{"formula": "LuSi2NbO8", "sg": "I-4m2", "xc": "r²SCAN", "Hill-averaged shear modulus GH [GPa]": 105.3, "Young's modulus (Voigt–Reuss–Hill average) [GPa]": 272.7, "C11 [GPa]": 414.1, "C12 [GPa]": 62.28, "C13 [GPa]": 142.8, "C33 [GPa]": 493.3}
{"formula": "ordered Al0.25In0.75N", "sg": "P-43m", "xc": "PBEsol", "Hill-averaged shear modulus GH [GPa]": 64.73, "Young's modulus (Voigt–Reuss–Hill average) [GPa]": 170.1, "InN–AlN mixing energy (F-43m endmembers as reference) [meV atom⁻¹]": 31.14, "Poisson's ratio (Voigt–Reuss–Hill average)": 0.314, "Vickers hardness (empirical model) [GPa]": 9.774, "polycrystalline longitudinal elastic wave velocity vl [km/s]": 6.144}
{"formula": "SrEuSiGe3", "sg": "Imm2", "xc": "PET-OMat-S (machine-learned potential)", "Hill-averaged shear modulus GH [GPa]": 22.28, "Young's modulus (Voigt–Reuss–Hill average) [GPa]": 57.83, "max. Γ phonon freq. (computed cell) [cm^-1]": 355.7, "SrEuGe4–SrEuSi4 mixing energy (I-4m2 endmembers as reference) [meV atom⁻¹]": 9.286, "Poisson's ratio (Voigt–Reuss–Hill average)": 0.298, "polycrystalline longitudinal elastic wave velocity vl [km/s]": 3.738}
{"formula": "ordered In0.4Al0.6As0.6P0.4", "sg": "Imm2", "xc": "MACE-MPA-0 (machine-learned potential)", "Hill-averaged shear modulus GH [GPa]": 32.74, "Young's modulus (Voigt–Reuss–Hill average) [GPa]": 85.76, "max. Γ phonon freq. (computed cell) [cm^-1]": 397.0, "In2Al3P5–In2Al3As5 mixing energy (Imm2 endmembers as reference) [meV atom⁻¹]": -2.712, "Poisson's ratio (Voigt–Reuss–Hill average)": 0.310, "Vickers hardness (empirical model) [GPa]": 4.943}
{"formula": "Nb-Co-Sn-Pb compound Nb4Co4Sn3Pb", "sg": "P-43m", "xc": "PBEsol", "Hill-averaged shear modulus GH [GPa]": 79.76, "Young's modulus (Voigt–Reuss–Hill average) [GPa]": 206.8, "max. Γ phonon freq. (computed cell) [cm^-1]": 289.0, "NbCoSn–NbCoPb mixing energy (F-43m endmembers as reference) [meV atom⁻¹]": 0.871, "Poisson's ratio (Voigt–Reuss–Hill average)": 0.297, "polycrystalline longitudinal elastic wave velocity vl [km/s]": 5.416}
{"formula": "WAu", "sg": "Pm-3m", "xc": "EAM (force field)", "remark": "doubtful: the cell is unstable against strain in DFT", "Hill-averaged shear modulus GH [GPa]": 79.77, "Young's modulus (Voigt–Reuss–Hill average) [GPa]": 219.6}
{"formula": "Ti-Nb-Mo compound TiNbMo2", "sg": "Imm2", "xc": "PET-OMAD-S (machine-learned potential)", "Hill-averaged shear modulus GH [GPa]": 57.59, "Young's modulus (Voigt–Reuss–Hill average) [GPa]": 156.4, "Poisson's ratio (Voigt–Reuss–Hill average)": 0.358, "polycrystalline longitudinal elastic wave velocity vl [km/s]": 5.467, "transverse sound velocity vt of the polycrystalline aggregate [km/s]": 2.574, "elastic-constant Debye temperature TD [K]": 343.1}
{"formula": "InGaNAs", "sg": "R3m", "xc": "PET-MAD-S 1.6 (machine-learned potential)", "Hill-averaged shear modulus GH [GPa]": 21.02, "Young's modulus (Voigt–Reuss–Hill average) [GPa]": 57.76, "C11 [GPa]": 84.43, "C12 [GPa]": 57.06, "C13 [GPa]": 69.45, "C33 [GPa]": 178.9}
{"formula": "antiperovskite Sr3SnO", "xc": "MACE-MPA-0 (machine-learned potential)", "Hill-averaged shear modulus GH [GPa]": 36.87, "Young's modulus (Voigt–Reuss–Hill average) [GPa]": 87.45, "C11 [GPa]": 87.51, "C12 [GPa]": 25.88, "C44 [GPa]": 41.55, "Poisson's ratio (Voigt–Reuss–Hill average)": 0.186}
{"formula": "niobium tungsten molybdenum carbide NbWMoC3", "sg": "Amm2", "xc": "PET-OMat-S (machine-learned potential)", "Hill-averaged shear modulus GH [GPa]": 203.3, "Young's modulus (Voigt–Reuss–Hill average) [GPa]": 505.9, "Poisson's ratio (Voigt–Reuss–Hill average)": 0.244, "polycrystalline longitudinal elastic wave velocity vl [km/s]": 7.602, "transverse sound velocity vt of the polycrystalline aggregate [km/s]": 4.423, "elastic-constant Debye temperature TD [K]": 659.2}
{"formula": "β-SiC", "xc": "PBE", "Hill-averaged shear modulus GH [GPa]": 185.0, "Young's modulus (Voigt–Reuss–Hill average) [GPa]": 430.6, "C11 [GPa]": 383.1, "C12 [GPa]": 128.8, "C44 [GPa]": 237.8, "Poisson's ratio (Voigt–Reuss–Hill average)": 0.164, "observed": "shear modulus = 192 GPa (zinc blende (3C, beta), quoted earlier experiment), Young's modulus = 400 GPa (β, ceramic), C11 = 390 GPa (cubic), C12 = 142 GPa (zinc blende (3C, beta), quoted earlier experiment), C44 = 256 GPa (β, single crystal, 298 K), Poisson's ratio = 0.14 (3C (β))"}
{"formula": "ordered Mg2Si0.75Ge0.25", "sg": "Pm-3m", "xc": "PBE", "Hill-averaged shear modulus GH [GPa]": 45.02, "Young's modulus (Voigt–Reuss–Hill average) [GPa]": 105.5, "max. Γ phonon freq. (computed cell) [cm^-1]": 331.0, "Mg2Ge–Mg2Si mixing energy (Fm-3m endmembers as reference) [meV atom⁻¹]": 0.139, "Poisson's ratio (Voigt–Reuss–Hill average)": 0.172, "polycrystalline longitudinal elastic wave velocity vl [km/s]": 7.101}
{"formula": "ordered In0.5Ga0.5Sb", "sg": "P3m1", "xc": "PBEsol", "remark": "doubtful: the k-mesh, or the interpolation on it, may be too coarse", "Hill-averaged shear modulus GH [GPa]": 23.59, "Young's modulus (Voigt–Reuss–Hill average) [GPa]": 60.41, "C11 [GPa]": 78.39, "C12 [GPa]": 31.50, "C13 [GPa]": 24.07, "C33 [GPa]": 97.11}
{"formula": "Li-Pd-Pt-Cd compound Li2Pd3Pt9Cd2", "sg": "Fmm2", "xc": "PET-OMat-S (machine-learned potential)", "Hill-averaged shear modulus GH [GPa]": 49.63, "Young's modulus (Voigt–Reuss–Hill average) [GPa]": 135.5, "max. Γ phonon freq. (computed cell) [cm^-1]": 356.6, "LiPt6Cd–LiPd6Cd mixing energy (P4/mmm endmembers as reference) [meV atom⁻¹]": -5.166}
{"formula": "Fe-Co-Ni-Pt compound Fe6Co4NiPt", "sg": "C2/m", "xc": "PET-OMat-S (machine-learned potential)", "Hill-averaged shear modulus GH [GPa]": 54.27, "Young's modulus (Voigt–Reuss–Hill average) [GPa]": 147.1, "max. Γ phonon freq. (computed cell) [cm^-1]": 290.9}
{"formula": "Cu2O", "sg": "Pn-3m", "xc": "optB88-vdW", "Hill-averaged shear modulus GH [GPa]": 3.85, "Young's modulus (Voigt–Reuss–Hill average) [GPa]": 11.41, "C11 [GPa]": 118.2, "C12 [GPa]": 111.7, "C44 [GPa]": 4.28, "Poisson's ratio (Voigt–Reuss–Hill average)": 0.483, "observed": "shear modulus = 10.35 GPa (Cu2O type, Hill average from single-crystal elastic constants, ultrasonic pulse), Young's modulus = 30.12 GPa (cuprite, 293 K), C11 = 121 GPa, C12 = 100.3 GPa (pulse-echo), C44 = 10.9 GPa (cubic), Poisson's ratio = 0.455 (Cu2O type, Hill average from single-crystal elastic constants, ultrasonic pulse)"}
{"formula": "ZnSiO3", "sg": "R32", "xc": "MACE-MPA-0 (machine-learned potential)", "Hill-averaged shear modulus GH [GPa]": 77.60, "Young's modulus (Voigt–Reuss–Hill average) [GPa]": 206.7, "C11 [GPa]": 314.6, "C12 [GPa]": 191.8, "C13 [GPa]": 102.6, "C33 [GPa]": 417.7}
{"formula": "ordered Mg0.5Cd0.5O", "sg": "P4/mmm", "xc": "PET-MAD-S 1.6 (machine-learned potential)", "Hill-averaged shear modulus GH [GPa]": 74.03, "Young's modulus (Voigt–Reuss–Hill average) [GPa]": 190.6, "CdO–MgO mixing energy (Fm-3m endmembers as reference) [meV atom⁻¹]": 142.2, "Poisson's ratio (Voigt–Reuss–Hill average)": 0.287, "polycrystalline longitudinal elastic wave velocity vl [km/s]": 6.392, "transverse sound velocity vt of the polycrystalline aggregate [km/s]": 3.494}
{"formula": "ordered Sn0.5Si0.25Ge0.25O2", "sg": "Immm", "xc": "rigid-ion Morse (force field)", "Hill-averaged shear modulus GH [GPa]": 129.4, "Young's modulus (Voigt–Reuss–Hill average) [GPa]": 331.8, "max. Γ phonon freq. (computed cell) [cm^-1]": 939.5, "SnSiO4–SnGeO4 mixing energy (Cmmm endmembers as reference) [meV atom⁻¹]": 7.380, "Poisson's ratio (Voigt–Reuss–Hill average)": 0.282, "polycrystalline longitudinal elastic wave velocity vl [km/s]": 8.272}
{"formula": "ordered Si2.25Ge0.75N4", "sg": "P1", "xc": "MACE-MPA-0 (machine-learned potential)", "Hill-averaged shear modulus GH [GPa]": 118.0, "Young's modulus (Voigt–Reuss–Hill average) [GPa]": 296.5, "Poisson's ratio (Voigt–Reuss–Hill average)": 0.256}
{"formula": "Fe2SeO6", "sg": "P42/mnm", "xc": "SevenNet-0 (machine-learned potential)", "remark": "not the ground state", "Hill-averaged shear modulus GH [GPa]": 87.40, "Young's modulus (Voigt–Reuss–Hill average) [GPa]": 222.6, "C11 [GPa]": 216.2, "C12 [GPa]": 120.9, "C13 [GPa]": 118.2, "C33 [GPa]": 360.5}
{"formula": "Ta2NbC3", "sg": "Immm", "xc": "PET-OMat-S (machine-learned potential)", "Hill-averaged shear modulus GH [GPa]": 173.8, "Young's modulus (Voigt–Reuss–Hill average) [GPa]": 438.6, "Poisson's ratio (Voigt–Reuss–Hill average)": 0.262, "polycrystalline longitudinal elastic wave velocity vl [km/s]": 6.692, "transverse sound velocity vt of the polycrystalline aggregate [km/s]": 3.802, "elastic-constant Debye temperature TD [K]": 560.9}
{"formula": "InGaSe2", "sg": "R3m", "xc": "PET-MAD-S 1.6+D3(BJ) (machine-learned potential)", "Hill-averaged shear modulus GH [GPa]": 17.78, "Young's modulus (Voigt–Reuss–Hill average) [GPa]": 44.70, "C11 [GPa]": 80.92, "C12 [GPa]": 23.51, "C13 [GPa]": 12.41, "C33 [GPa]": 38.64}
{"formula": "Al-Ag compound AlAg", "sg": "P4/mmm", "xc": "EAM (force field)", "Hill-averaged shear modulus GH [GPa]": 30.02, "Young's modulus (Voigt–Reuss–Hill average) [GPa]": 82.20, "mixing energy relative to Al and Ag in the Fm-3m structure [meV atom⁻¹]": -38.34, "Poisson's ratio (Voigt–Reuss–Hill average)": 0.369, "polycrystalline longitudinal elastic wave velocity vl [km/s]": 4.653, "transverse sound velocity vt of the polycrystalline aggregate [km/s]": 2.118}